Calculated properties

KNa₂PO₄ [Pmn2₁, #31]
functional: r2SCAN, harmonic
r2SCAN wavenumber of the lowest Γ-point optical phonon (negative when imaginary): 64 cm-1
frequency of the top phonon branch at Γ at the r2SCAN level, ignoring LO-TO splitting: 1054 cm-1
ω_min at cell-doubling q-points (r2SCAN, negative if imaginary): -40 cm-1
largest imaginary phonon frequency (r2SCAN, given as negative, 0 if none): -40 cm-1
highest r2SCAN phonon frequency: 1089 cm-1

Li₂ThAs₂ [P3̄m1, #164]
functional: DFT (r2SCAN)
static dielectric constant: 20

Si3N4 [P63/m]
functional: DFT (r2SCAN)
volume per atom: 11 Å3/atom
experiment: Si3N4 (P63): volume = 10.39 Å³/atom (150 K, diffraction)

ScTi₂B₆ [P6/mmm, #191]
functional: DFT (r2SCAN)
modulus of elasticity in shear: 250 GPa
elastic modulus (E): 555 GPa

LiY₃MgAs₄ [P2/m, #10]
functional: r2SCAN+rVV10
bulk modulus B0: 73 GPa

Y₂InN [Cmcm, #63]
functional: Meep, on r2SCAN
extinction ratio of the wire grid at 365 nm: 23.1 dB
wire-grid polarizer transmittance at 365 nm: 65 %

Cs₄Tl₂Ti₂O₇ [P2₁/c, #14], (001)-oriented surface
functional: DFT (r2SCAN)
surface formation energy: 0.2 J m-2

Be₂TeSe [Pna2₁, #33]
functional: a fit to the RPA's screening (on r2SCAN's bands)
screening wavenumber: 1.24 Å⁻¹

ScGaTi₂Sn₂Nb₂O₁₆ [P2, #3]
functional: r2SCAN with the gap of HSE06, with independent particles
k_film(193 nm): 1.21
thin-film refractive index (n) at λ = 193 nm: 2.34

lanthanum stannate [Fd3̄m, #227], (110)-oriented surface
functional: DFT (r2SCAN)
ionisation energy: 5.7 eV

Zn₄Ge₃Se₁₀ [I4̄2d, #122]
functional: r2SCAN+rVV10
volume per atom: 24 Å3/atom

MgGaSbSe [Pmm2, #25], (100)-oriented surface
functional: r2SCAN+rVV10
surface formation energy: 0.7 J m-2

nitrogen(III) fluoride [P3̄, #147], (112̄2)-oriented surface
functional: r2SCAN+rVV10
remark: perhaps lowered by a distortion
surface formation energy: 0.1 J m-2

Cs₂NiTe₂ [C2, #5]
functional: r2SCAN+rVV10
magnetic moment: 0.0 μB per atom

LaCo₄Sn₃Sb₉ [R3, #146]
functional: r2SCAN+rVV10
bulk modulus B0: 97 GPa

Na2CuAsS4 [I-4]
functional: DFT (r2SCAN)
volumetric mass density: 2.93 g/cm³
E_hull (compound itself excluded from the hull): 28 meV per atom
cohesive energy (E_coh): 3.28 eV/atom

Cu2TaNbO6 [C2/m]
functional: r2SCAN+U
formation energy per atom: -2.3 eV/atom

Cs2RbHf3Ge3SbO16 [Cmc21]
functional: r2SCANh
formation energy per atom: -2.6 eV/atom

Li₄CuZnSi₂ [P4̄m2, #115]
functional: DFT (r2SCAN)
formation energy per atom: -0.3 eV/atom

WMoSe₂S₂ [Pmc2₁, #26]
functional: hybrid DFT (HSE06)
calculated band gap: 1.4 eV
experiment: WMoSe2S2 (alloy, P63/mmc): optical gap = 1.74 eV (nanostructure, UV-Vis absorbance)

Na₂YO₂ [P3̄m1, #164], (0001)-oriented surface
functional: r2SCAN+rVV10
surface formation energy: 0.4 J m-2

LuYGaSbO₇ [Imma, #74]
functional: hybrid DFT (HSE06)
calculated band gap: 4.4 eV

ZnAl₂GeN₄ [Pmn2₁, #31], temperature: 300, grain: 20, mass of: Al, mass: 69.7
functional: Boltzmann equation in r2SCAN, with Al's mass set to 69.7
off-diagonal share of the phonon thermal conductivity at 300 K from r2SCAN Boltzmann transport with one atomic species assigned a different mass: 0.21 %
Γ_4ph/Γ_total of heat-carrying phonons at 300 K (r2SCAN, BTE, mass of one element changed): 3.3 %
Λ50 at 300 K (phonon BTE, r2SCAN, mass of one element changed): 547.2 nm
BTE-calculated LTC along the a axis at 300 K using r2SCAN with one element assigned a different mass: 90.66 W m⁻¹ K⁻¹
κL along b at 300 K (r2SCAN, phonon BTE, modified mass for one element): 89.39 W m⁻¹ K⁻¹
lattice thermal conductivity along the c axis at 300 K (BTE, r2SCAN, one element's mass modified): 100.00 W m⁻¹ K⁻¹

Mn₃Pt [P6₃/mmc, #194], (101̄0)-oriented surface
functional: DFT (r2SCAN)
workfunction: 4.3 eV